Computed values

With PBEsol, we obtain for PrIrSi in P4/nmm a bulk modulus of 98 GPa.

In experiments on unstrained CaF2 (Fm-3m), the density is 3.179 g/cm³ (298 K, given as specific gravity). Calculations on cubic CaF$_{2}$ (calcium fluoride) in #225 (biaxial ε$_{∥}$ = +2%, (110) plane) with r²SCAN yield a density of 3.149 g/cm³, a mean distance to the nearest neighbour of 2.353 Å, a shortest distance from Ca to its first shell of neighbours of 2.353 Å, a longest distance from Ca to its first shell of neighbours of 2.395 Å and a strain normal to the (110) plane of -1.647 %.

Calculations on tetragonal Sr$_{2}$AlBiO$_{6}$ in #87 with PET-MAD-S 1.6 (machine-learned potential) (remark: without LO-TO splitting) yield a top optical phonon of 740 cm⁻¹.

With HSE06, we obtain for trigonal SnSeTe in #164 (biaxial ε$_{∥}$ = +3%, (0001) plane) (remark: doubtful) a density of states within about 0.2 eV of the Fermi level of 0.491 states/eV per atom.

Calculations on orthorhombic Ir$_{5}$Pt in #65 (biaxial ε$_{∥}$ = +1%, (001) plane) with r²SCAN yield a lattice constant a of 3.894 Å, a lattice constant b of 11.73 Å, a lattice constant c of 3.823 Å, a density of 22.00 g/cm³, a mean distance to the nearest neighbour of 2.696 Å and a shortest distance from Ir to its first shell of neighbours of 2.680 Å.

With r²SCAN, we obtain for tetragonal CdZn$_{4}$O$_{5}$ in #139 an energy of formation of -1.4 eV per atom.

With LDA, we obtain for rhombohedral Mg$_{2}$CdZnO$_{4}$ in #160 (uniaxial [0001] strain of +2%) a calculated smallest direct gap of 1.349 eV.

Calculations on Cd2Hg2SeS2Te in Pm (-1% uniaxial strain along [010]) with r²SCAN yield a longest distance from Te to its first shell of neighbours of 2.838 Å and a mean transverse strain of 0.360 %.

Calculations on rhombohedral LiFeF$_{6}$ in #148 (+3.6% [0001]/[11$\bar{2}$0] shear strain) with PET-OMat-S (machine-learned potential) yield a lowest optical phonon at the zone centre (negative if imaginary) of 90.73 cm⁻¹.

Calculations on trigonal BaZnOTe in #156 with r²SCAN yield a mean electron mass of 0.18 electron masses.

With HSE06, we obtain for rhombohedral Nb$_{3}$W$_{2}$ in #166 a calculated band gap of 0.0 eV.

Measurements on SO2 (Aea2) at ambient pressure find a volume of 18.45 Å³/atom (143 K, diffraction). Calculations on SO2 in Aea2 (at 2 GPa) with rVV10 yield a volume of 15 Å³ per atom.